Computed values

Na<sub>3</sub>PaF<sub>8</sub> (space group I4/mmm), +2.4% uniaxial strain parallel to [001] by r2SCAN meta-GGA (remark: doubtful: two programs disagree under PBEsol) -> harmonic average of the effective mass of holes over crystal directions 2.954 m0
Hf2PtNiGe2 (space group P-4m2), -1% biaxial strain in the (001) plane by PET-MAD-S 1.6 (machine-learned potential) -> minimum optical phonon frequency ω<sub>min</sub> at the Γ point (imaginary modes negative) 100.3 1/cm
ordered TiTe<sub>1.5</sub>S<sub>0.5</sub>, nanosheet, +1.5% in-plane biaxial strain by DFT (PBEsol) -> average nearest-neighbor distance 2.582 Å, geometric thickness (center to center of the outermost atoms) 3.760 Å, shortest S–neighbor distance in the first coordination shell 2.385 Å, maximum first-shell S–neighbour separation r<sub>max</sub> 2.397 Å
Ta<sub>6</sub>WGe<sub>7</sub> (space group C2/m) by DFT-LDA -> DOS within ~0.4 eV of E<sub>F</sub> 0.542 states/eV per atom
La2FeScO6 (space group P4/mmm) by DFT (PBEsol) -> cell volume per atom 12.0 A^3/atom
ordered Al<sub>0.75</sub>Ga<sub>0.25</sub>N (space group Pm-3m), (001)-plane biaxial strain: +1.5% by DFT (PBEsol) -> E<sub>strain</sub> 5.039 meV per atom, mean in-plane normal stress in the tension-positive convention 6.202 GPa
pyrochlore Cd<sub>2</sub>Ta<sub>2</sub>O<sub>7</sub> by DFT (PBE) -> computed lowest direct band-gap energy E<sub>dir</sub> 2.513 eV
SnI<sub>2</sub>, nanosheet by DFT (PBE) -> ΔH<sub>f</sub> -0.78 eV per atom
Cd<sub>2</sub>SnSiO<sub>6</sub> (space group R3), (10-10)-plane biaxial strain: -1.2% by PET-OMat-S (machine-learned potential) -> cell volume per atom 12.0 A^3/atom
BiSbTe<sub>3</sub>, nanosheet by PBE+D3 -> electron affinity (EA) 4.36 eV
MoSi2-type Hf<sub>2</sub>Cu (space group I4/mmm) by DFT (PBEsol) -> cell volume per atom 18.0 A^3/atom; vs measured: volume = 18.64 Å³/atom (diffraction)
Pb<sub>3</sub>MnV<sub>2</sub>O<sub>9</sub> (space group Cmcm) by r2SCAN meta-GGA -> magnetic moment 0.33 μ_B/atom
PtNi<sub>7</sub>Si<sub>8</sub> (space group Cm), under 5 GPa by GFN1-xTB (tight binding) (remark: doubtful: it relaxed to a cell whose proportions differ from the given one's by over 8%) -> cell volume per atom 13.6 A^3/atom
GeSe, nanosheet, -1% in-plane biaxial strain by DFT (PBEsol) -> minimum optical phonon frequency ω<sub>min</sub> at the Γ point (imaginary modes negative) 70.26 1/cm
MnAl (space group Pm-3m) by DFT (PBEsol) -> DOS within ~0.2 eV of E<sub>F</sub> 1.023 states/eV per atom, ⟨v<sub>F</sub>⟩ 2.631 10⁵ m/s, degree of spin polarisation around E<sub>F</sub> -82.85 %, largest local spin magnetic moment μ<sub>spin</sub> 1.835 μB; vs measured: MnAl (τ, P4/mmm): ordered moment = 1.94 μB (for Mn)
InSe, nanosheet, uniaxially strained by +1% along a shortest lattice vector by DFT (PBEsol) -> electron effective mass m* 0.31 m0